First-principles data

1. cubic TaCoSi (space group No. 216): r2SCANh calculated minimum direct energy gap 2.41 eV, calculated SOC-corrected band gap 1.77 eV, crystal density 10.27 g/cm3, decomposition energy ΔEd (compound minus competing phases) 54 meV per atom
2. MgHfN2 (space group I41/amd): HSE06 calculated minimum direct energy gap 1.79 eV, calculated SOC-corrected band gap 1.73 eV, crystal density 8.59 g/cm3, decomposition energy ΔEd (compound minus competing phases) -148 meV per atom
3. hexagonal CsLaV2O7 (space group No. 194): r²SCAN calculated minimum direct energy gap 3.52 eV
4. rhombohedral InGaTe2 (space group No. 160): HSE06 calculated minimum direct energy gap 0.94 eV, calculated SOC-corrected band gap 0.76 eV
5. orthorhombic In(OH)S (space group No. 36): HSE06+D3 calculated minimum direct energy gap 1.90 eV, calculated SOC-corrected band gap 1.87 eV, crystal density 4.88 g/cm3, decomposition energy ΔEd (compound minus competing phases) 58 meV per atom
6. tetragonal Zn3BeSe4 (space group No. 121): HSE06 calculated minimum direct energy gap 3.04 eV
7. orthorhombic AgNO3: r2SCAN+rVV10 calculated minimum direct energy gap 2.40 eV
8. rhombohedral ErCuOS (space group No. 166): HSE06 (remark: 4f levels left out) calculated minimum direct energy gap 2.77 eV
9. cubic Mg3HgTe4 (space group No. 215): HSE06 calculated minimum direct energy gap 1.99 eV, calculated SOC-corrected band gap 1.70 eV
10. SnGeSe2 (space group R3m): HSE06 calculated minimum direct energy gap 0.44 eV, calculated SOC-corrected band gap 0.39 eV
11. tetragonal Ca4SnAs4 (space group No. 114): HSE06 calculated minimum direct energy gap 1.33 eV
12. rhombohedral BaTiO3 (space group R3m): HSE06 calculated minimum direct energy gap 4.51 eV, calculated SOC-corrected band gap 4.10 eV, crystal density 5.98 g/cm3, decomposition energy ΔEd (compound minus competing phases) -29 meV per atom; vs expt.: BaTiO3 (P4mm): density = 6 g/cm³ (300 K); BaTiO3 (tetragonal, P4mm): smallest direct gap = 3.05 eV (single crystal, 298 K, from k^2 extrapolation, optical absorption edge), band gap = 3.26 eV (298 K)
13. orthorhombic VMoO5 (space group No. 62): HSE06 calculated minimum direct energy gap 1.63 eV; vs expt.: VMoO5 (P4/n): optical gap = 0.9 eV (direct allowed extrapolation, lower of two edges, photoacoustic spectroscopy)
14. tetragonal Ag2BeSiSe4 (space group No. 82): HSE06 calculated minimum direct energy gap 2.48 eV, calculated SOC-corrected band gap 2.43 eV
15. spinel ZnFe2O4 (space group No. 227): r2SCAN+U calculated minimum direct energy gap 1.91 eV; vs expt.: smallest direct gap = 2.3 eV (spinel, optical)
16. monoclinic KSbS2 (space group No. 15): PBEsol calculated minimum direct energy gap 1.47 eV; vs expt.: band gap = 1.67 eV (polycrystal, 300 K, database entry flagged as not calculated)